First-principles data

With r2SCAN+rVV10, we obtain for intermetallic Y2CoAl8 in #123 a volume of 17.7 Å³/atom.
With PBE0@PBE, we obtain for ordered Hf0.5Zr0.5O2 in #4 (+2.4% biaxial strain parallel to (010)) a calculated band gap of 6.50 eV.
With HSE06, we obtain for MgZnPI in #156 a calculated smallest direct gap of 1.731 eV.
With HSE06@PBE, we obtain for a sheet of MoW2Te6 a calculated smallest direct gap of 1.647 eV.
With r2SCANh, we obtain for wurtzite CuCl in P63mc (+0.8% uniaxial strain along [1-100]) (remark: doubtful: it includes the strain energy of another functional's geometry) an energy relative to the unstrained cell of 0.367 meV/atom.
With MACE-MPA-0 (machine-learned potential), we obtain for Pd3RuGe2Si2 in #6 a bulk modulus of 138 GPa.
Calculations on C2Si3 in Cm (-3.6% uniaxial strain along [100], other dimensions held) with revPBE yield a density of states within about 0.2 eV of the Fermi level of 0.109 states/eV per atom.
With PW91, we obtain for ordered CdSe0.5Te0.5 in #156 (remark: doubtful: the gap is so narrow that the bands may be crossed or inverted) a calculated smallest direct gap of 0.137 eV.
Calculations on zinc-blende Si0.5Ge0.5 in #216 with HSE06 yield a calculated smallest direct gap of 2.182 eV.
With LDA, we obtain for InGaO3 in Cm (+2% uniaxial strain along [001]) an energy relative to the unstrained cell of 2.284 meV/atom and a uniaxial stress, positive in tension of 3.103 GPa.
With PBEsol, we obtain for FeGeSi in #69 a lattice constant a of 4.787 Å, a lattice constant b of 7.994 Å, a lattice constant c of 8.078 Å, a density of 6.728 g/cm³, a mean distance to the nearest neighbour of 2.436 Å and a shortest distance from Ge to its first shell of neighbours of 2.464 Å.
Calculations on BaCo2Ge2O8 in #1 with PBE+U yield a volume of 16.7 Å³/atom.
Calculations on intermetallic Fe2Co2PtNi in #38 (+2% biaxial strain parallel to (001)) with PBE yield a volume of 12.3 Å³/atom.
Calculations on BeHg2Cd2Te5 (beryllium mercury cadmium telluride) in #160 with PBEsol+D3(BJ) yield a volume of 30.8 Å³/atom.
With rev-vdW-DF2, we obtain for ordered Si2.5Ge0.5C2 in #160 a volume of 12.6 Å³/atom.
Calculations on α-bismuth orthoarsenate with r2SCAN yield a volume of 13.5 Å³/atom. In the lab, BiAsO4 (P21/c) shows a volume of 13.35 Å³/atom (diffraction).
With PET-OMat-S (machine-learned potential), we obtain for LaYCr2O6 (lanthanum yttrium chromium oxide) in #146 a volume of 12.0 Å³/atom.
With r2SCAN, we obtain for intermetallic Mg2Pt in #180 ((10-10) in-plane biaxial strain of +2%, no out-of-plane cell relaxation) a mean distance to the nearest neighbour of 2.747 Å, a shortest distance from Mg to its first shell of neighbours of 2.717 Å and a longest distance from Mg to its first shell of neighbours of 3.621 Å.
With PBE, we obtain for GeHfO4 in P63mc (remark: doubtful) a hole mass (harmonic mean over directions) of 3.031 m_e.
Calculations on a nanosheet of GaSbSeTe2 with HSE06@PBE yield a calculated smallest direct gap of 1.126 eV.
Calculations on germanium-III with HSE06 yield a calculated band gap of 1.02 eV.
With PBE, we obtain for Y2O3 (yttrium sesquioxide) in #191 (initial structure: P321) a volume of 18.7 Å³/atom. In the lab, Y2O3 (Ia-3) shows a volume of 14.87 Å³/atom (diffraction).
Calculations on intermetallic TiCo in #187 with LDA (VWN) yield a calculated band gap of 0.00 eV. In the lab, TiCo (Pm-3m) shows a band gap of 0 eV (a metal, no gap).
With PBEsol, we obtain for intermetallic TaCoCu in #63 ([001]–[010] shear strain: +4.5%) a net moment of 0.18 μB/atom.
With HSE06@PBE, we obtain for alpha-quartz SiO2 in P3121 (+1.2% biaxial strain in the (0001) plane) a calculated smallest direct gap of 7.916 eV. In experiments on unstrained SiO2 (P42/mnm), the optical gap is 8.75 eV (single crystal, 290 K, optical absorption threshold).
Calculations on ordered SnS1.25Se0.75 in #160 with LDA yield an energy of formation of -0.43 eV/atom.
Calculations on y-YPS with MACE-MPA-0+D3(BJ) (machine-learned potential) yield an energy of formation of -3.45 eV/atom.
With r2SCAN, we obtain for Sc2Al3BN6 in #156 (remark: doubtful: it includes the strain energy of another functional's geometry) an energy of formation of -1.38 eV/atom.
With revPBE+D3(BJ), we obtain for rhombohedral Sb in R-3m a calculated band gap of 0.00 eV. When Sb (amorphous) is measured, the band gap is 0.1 eV.
With MACE-MPA-0 (machine-learned potential), we obtain for MgCdZnS3 (magnesium cadmium zinc sulfide) in #156 a bulk modulus of 72 GPa.
With PBEsol, we obtain for ordered Zr0.5Ti0.5O2 in #115 (P = 5 GPa) a change in volume of -2.580 %.
Calculations on a nanosheet of HfS2 (hafnium(IV) sulfide) (uniaxial strain εxx = +4%, x ∥ shortest lattice vector) with HSE06 yield an electron affinity of 5.06 eV.